As measured, FeBiO3 (perovskite) has a saturation moment per atom of 0.01 μB (in a saturating field, 5 K, weak ferromagnetism of canted antiferromagnet, epitaxial film, SQUID magnetometry).
Task: estimate the r2SCAN+rVV10 result for rhombohedral FeBiO3.
Answer: net magnetic moment μ 0.00 Bohr magnetons per atom

Q: What does r2SCAN give for TlRb3F6 (space group I4/mmm, tetragonal)?
A: The density is 4.22 g/cc, the signed distance to the hull of all other phases (positive above) is 103 meV per atom and the cohesive energy is 3.51 eV atom⁻¹.

Q: What does r2SCAN give for Pt2ThLu (space group P2_1/m, monoclinic)?
A: The average volume per atom is 22.6 Å³/atom.

Task: estimate the PBE+U result for FeLi3SiO5 (space group P1, triclinic).
Answer: max. atomic moment 3.84 μB, saturation magnetic polarisation Js 0.00 T and energy by which FM order is favored over the best competing order -81 meV per magnetic atom

Task: estimate the r2SCAN+U result for VCrY2O8 (space group F222, orthorhombic).
Answer: density 4.27 g/cc and signed distance to the hull of all other phases (positive above) 1 meV per atom

Task: estimate the PBE result for monoclinic MnNiLa2O6.
Answer: average volume per atom 11.8 Å³/atom

Q: What does r2SCAN give for ZnEuH4 (space group P2_1/m, monoclinic)?
A: The average volume per atom is 11.2 Å³/atom.

Task: estimate the PBE result for Mg4O9As2 (space group P-4m2, tetragonal).
Answer: density 2.27 g/cc, signed distance to the hull of all other phases (positive above) 181 meV per atom and cohesive energy 4.60 eV atom⁻¹

Task: estimate the r2SCAN+rVV10 result for NiO2H (space group Cm, monoclinic) (remark: the magnetic order is undecided).
Answer: max. atomic moment 0.87 μB, saturation magnetic polarisation Js 0.36 T, magnitude of the spin polarisation P at the Fermi energy 100 % and energy by which FM order is favored over the best competing order 4 meV per magnetic atom

Task: estimate the r2SCAN+rVV10 result for HfTaTe (space group P4/nmm).
Answer: calculated VBM–CBM gap 0.00 eV

Task: estimate the r2SCAN result for Al2MgCu2Te5 (space group C2, monoclinic).
Answer: net magnetic moment μ 0.00 Bohr magnetons per atom

In the lab, Cd3As2O8 (phase not stated) shows a formation enthalpy of -1934.3 kJ/mol (298.15 K).
Q: What does r2SCAN give for Cd3As2O8 (space group C2/m, monoclinic)?
A: The formation enthalpy is -1.37 eV atom⁻¹.

Task: estimate the r2SCAN result for KRuO3H (space group I4_1/amd, tetragonal).
Answer: density 4.21 g/cc and cohesive energy 4.07 eV atom⁻¹

When Ir3Nb (Pm-3m) is measured, the volume is 14.72 Å³/atom (diffraction).
Task: estimate the PBE result for Cu3Au-type Ir3Nb.
Answer: average volume per atom 15.1 Å³/atom

Q: What does r2SCAN give for Ti2CaBaO6 (space group R3, rhombohedral)?
A: The net magnetic moment μ is 0.00 Bohr magnetons per atom.

Task: estimate the HSEsol result for PbCsBr3 (space group C2/m, monoclinic).
Answer: formation enthalpy -1.38 eV atom⁻¹

Task: estimate the PBE result for ScCuBaS3 (space group Cmcm, orthorhombic).
Answer: density 4.39 g/cc, signed distance to the hull of all other phases (positive above) -71 meV per atom and cohesive energy 4.77 eV atom⁻¹

Task: estimate the r2SCAN result for ThCr2Si2-type Pd2SrSb2.
Answer: density 7.59 g/cc, signed distance to the hull of all other phases (positive above) 13 meV per atom, cohesive energy 3.83 eV atom⁻¹ and electronic DOS g(EF) 0.36 per eV per atom

Q: What does r2SCAN give for U2AsN2 (space group P-3m1)?
A: The density is 11.07 g/cc, the cohesive energy is 6.25 eV atom⁻¹ and the electronic DOS g(EF) is 0.42 per eV per atom.

Task: estimate the r2SCAN result for PtLi7 (space group P-6m2, hexagonal).
Answer: formation enthalpy -0.18 eV atom⁻¹

Experimentally, Ti (phase not stated) has a mean surface energy of 1.69 J/m² (at the melting point).
Task: estimate the r2SCAN result for the (11-22) surface of Ti (space group P6/mmm).
Answer: surface energy per unit area 2.20 J m-2

Task: estimate the r2SCAN result for Cd3Sm (space group R-3m, rhombohedral).
Answer: density 8.30 g/cc, signed distance to the hull of all other phases (positive above) 59 meV per atom and electronic DOS g(EF) 0.89 per eV per atom

Q: What does r2SCAN+rVV10 give for BiAu3S3 (space group R3c)?
A: The formation enthalpy is -0.18 eV atom⁻¹.

Task: estimate the r2SCAN result for S4P2F12 (space group P-1, triclinic).
Answer: calculated VBM–CBM gap 2.68 eV

Task: estimate the HSE06 result for CaBe3F8 (space group C2).
Answer: average volume per atom 14.8 Å³/atom

Measurements on CdTe (F-43m) find an electronic permittivity of 7.1.
Q: What does r2SCAN give for zincblende CdTe (space group F-43m, cubic)?
A: The ε∞ (r2SCAN) is 7.49.

Task: estimate the r2SCAN result for CrRbS (space group P4/nmm, tetragonal).
Answer: average volume per atom 31.0 Å³/atom

Q: What does r2SCAN+rVV10 give for As2Cl6O (space group Cm, monoclinic)?
A: The net magnetic moment μ is 0.00 Bohr magnetons per atom.

Task: estimate the r2SCAN result for NbMn2N3 (space group Cc, monoclinic).
Answer: average volume per atom 12.8 Å³/atom

Task: estimate the HSE06 result for Y2Ge2O7 (space group C2/m, monoclinic).
Answer: calculated VBM–CBM gap 5.90 eV

Q: What does r2SCAN give for Ti2TaC2 (space group P63/mmc)?
A: The average volume per atom is 12.4 Å³/atom.

Q: What does r2SCAN, on the structure from r2SCAN give for PtBe2S3 (space group P-4m2, tetragonal)?
A: The high-frequency dielectric constant calculated with r2SCAN is 7.05.